Computed values

| formula | space group | case | observed | method | remark | result |
|---|---|---|---|---|---|---|
| Li2ZrN2 | P-3m1, trigonal | - | - | LDA | - | ρ_calc 4.58 g/cm^3; energy relative to competing phases -120 meV atom⁻¹ |
| Zr3GaC2 | P63/mmc, hexagonal | bismuth dissolved at low concentration | - | r2SCAN | - | enthalpy of solution of Bi -1.29 eV; solution energy of Bi at the solubility limit -0.81 eV; Bi impurity relaxation volume Ω_rel 5.4 Å³ |
| CuAsTe | Pnma, orthorhombic | (100)-oriented surface | - | r2SCAN | - | surface energy per unit area 0.35 J m-2 |
| La3NS3 | Pnma, orthorhombic | - | - | derived from HSE06, and from the study of doping limits (r²SCAN, against HSE06's band edges) | - | energy difference between the n-type and p-type doping limits 1.50 eV |
| high-temperature LaIr2Si2 | - | - | - | r2SCAN | - | particle elongation (Gibbs–Wulff construction) 1; flatness of the Wulff construction 1.023; relative area of the most exposed facet family in the Wulff construction 43 %; ⟨γ⟩_Wulff 1.56 J m-2; E_f of a 5 nm nanoparticle -0.888 eV/atom; Wulff shape sphericity Ψ 0.96 |
| XA-type Fe2CoSi | - | - | - | the study of a magnetic slab (r²SCAN) | - | surface moment enhancement Δm of the element with the largest magnetic moment 0.61 μ_B |
| In2TeS4 | I4/m, tetragonal | - | - | r2SCAN | - | hydrogenic donor binding energy 20.4 meV; donor Bohr radius 22.2 angstrom; static relative permittivity ε_r screening a point charge 15.9 |
| Ca2Pt7GaP3 | I-4m2, tetragonal | - | - | r2SCAN | - | volume 16.8 Å³/atom |
| Sr2SnSe4 | Ama2 | - | - | r2SCAN | - | ρ_calc 4.68 g/cm^3; energy relative to competing phases 4 meV atom⁻¹; cohesive energy per atom 3.96 eV/atom |
| Mn3Fe | Pmmm, orthorhombic | - | - | r2SCAN | - | compression modulus 83 GPa |
| Pt8Te | I4/mmm, tetragonal | - | - | r2SCAN | - | volume 16.0 Å³/atom |
| KNaNdNbO5 | P4/nmm, tetragonal | - | - | r²SCAN+rVV10 | - | volume 14.9 Å³/atom |
| IrSi64 | R-3m, rhombohedral | point defect C_i | - | r2SCAN | with the framework broken | E_bind (single C interstitial) -1.83 eV |
| SiSe2 | P21/c, monoclinic | point defect As_Se | - | the study of a defect (r²SCAN+rVV10, along one configuration coordinate) | - | Huang–Rhys parameter S of the defect center 6.3; room-temperature linewidth of the acceptor emission band 0.31 eV |
| Hg2ZnO3 | Cmc21, orthorhombic | - | - | r2SCAN | - | elastic shear modulus 9 GPa; tensile modulus 26 GPa |
| HgCdSeS | R3m, rhombohedral | - | - | a fit to the RPA's screening (on r²SCAN's bands) | - | range-separation parameter μ 1.18 Å⁻¹ |
| TlCuTe | P-6m2, hexagonal | (11-22)-oriented surface | - | r²SCAN+rVV10 | - | E_vac − E_F 4.45 eV |
| Sc4Zr2Co2N | C2/m, monoclinic | - | - | r2SCAN | - | calculated energy gap 0.00 eV |
| rhombohedral Bi2Te3 | R-3m | - | electronic permittivity = 85 (single crystal, in the basal plane, infrared optics) | r2SCAN | - | clamped-ion permittivity ε_∞ computed with the r2SCAN functional 23.90 |
| elpasolite Rb2NaFeF6 | - | - | - | r²SCAN+U | - | compression modulus 48 GPa |
| CuHg2AlS4 | I-42m, tetragonal | (001)-oriented surface | - | r²SCAN+rVV10 | may be polar | surface energy per unit area 1.45 J m-2 |
| Na2Hf3Te6 | C2/m, monoclinic | - | - | r²SCAN+rVV10 | - | magnetic moment 0.00 μB per atom |
| RuIr | P-6m2 | - | - | r2SCAN | - | magnetic moment 0.00 μB per atom |
| NbBO4 | I41/amd, tetragonal | - | - | HSE06 | - | calculated min. direct gap 4.27 eV |